Calculated properties

- orthorhombic HgIBr (Cmc2₁): HSE06 hybrid DFT calculated VBM–CBM gap 2.90 eV [measured: HgIBr (alloy, Cmc21): band gap 2.7 eV (approximate absorption edge from UV-vis diffuse reflectance)]
- Hf2SeS5 (Pm): HSE06+D3 calculated VBM–CBM gap 1.41 eV
- monoclinic NaSbS₂: HSE06 hybrid DFT calculated VBM–CBM gap 1.56 eV [measured: optical gap 1.73 eV (at room temperature, by diffuse reflectance, on a powder)]
- trigonal NaZr₂CO₂ (P-3m1): DFT (PBEsol) calculated VBM–CBM gap 0.00 eV
- orthorhombic Cs₂NiAs₂ (Cmcm): r2SCAN+rVV10 calculated VBM–CBM gap 0.54 eV
- tetragonal UOCl₄ (I4/m): HSE06 hybrid DFT calculated VBM–CBM gap 2.89 eV
- orthorhombic RaAg₂GeSe₄ (I222): r2SCAN+rVV10 calculated VBM–CBM gap 0.56 eV
- orthorhombic InGaS₃ (Ama2): HSE06+D3 calculated VBM–CBM gap 2.66 eV [measured: InGaS3 (P61): band gap 2.73 eV (imaging spectroscopic ellipsometry)]
- trigonal Rb₂Ga₂As₂O₇ (P-3m1): HSE06 hybrid DFT calculated VBM–CBM gap 5.53 eV
- orthorhombic K₂ZnTiSe₄ (C222): r2SCAN+rVV10 calculated VBM–CBM gap 0.86 eV
- tetragonal Na₅AlS₄ (P-42m): HSE06 hybrid DFT calculated VBM–CBM gap 3.56 eV
- tetragonal K₂HgSnTe₄ (I-42m): HSE06 hybrid DFT calculated VBM–CBM gap 1.27 eV
- rhombohedral NaLuS₂ (R-3m): HSE06 hybrid DFT calculated VBM–CBM gap 3.30 eV
- rhombohedral CuNbF₆ (R-3): HSE06 hybrid DFT calculated VBM–CBM gap 1.93 eV
- trigonal Ni₂BeSi₂ (P3m1): r2SCAN meta-GGA calculated VBM–CBM gap 0.00 eV
- monoclinic PbTeO₃ (P2₁/c): HSE06 hybrid DFT calculated VBM–CBM gap 3.32 eV
- Ba2SeO5 (I4mm): HSE06 hybrid DFT calculated VBM–CBM gap 3.86 eV
- LiLu(CN2)2 (C2/m): r2SCAN meta-GGA calculated VBM–CBM gap 3.50 eV
- LiRhSb (P4/nmm): r2SCAN meta-GGA calculated VBM–CBM gap 0.00 eV
- hexagonal Hf₂SbTe (P-6m2): rev-vdW-DF2 calculated VBM–CBM gap 0.00 eV
- Sc3As2Te (P-3m1): r2SCAN+rVV10 calculated VBM–CBM gap 0.00 eV
- TlPd2S3 (R-3m): HSE06 hybrid DFT calculated VBM–CBM gap 1.50 eV
- orthorhombic RbBeF₃ (Cmc2₁): r2SCAN meta-GGA calculated VBM–CBM gap 7.66 eV
- tetragonal BeC₄O₄ (I-4): DD-r2SCANH calculated VBM–CBM gap 6.01 eV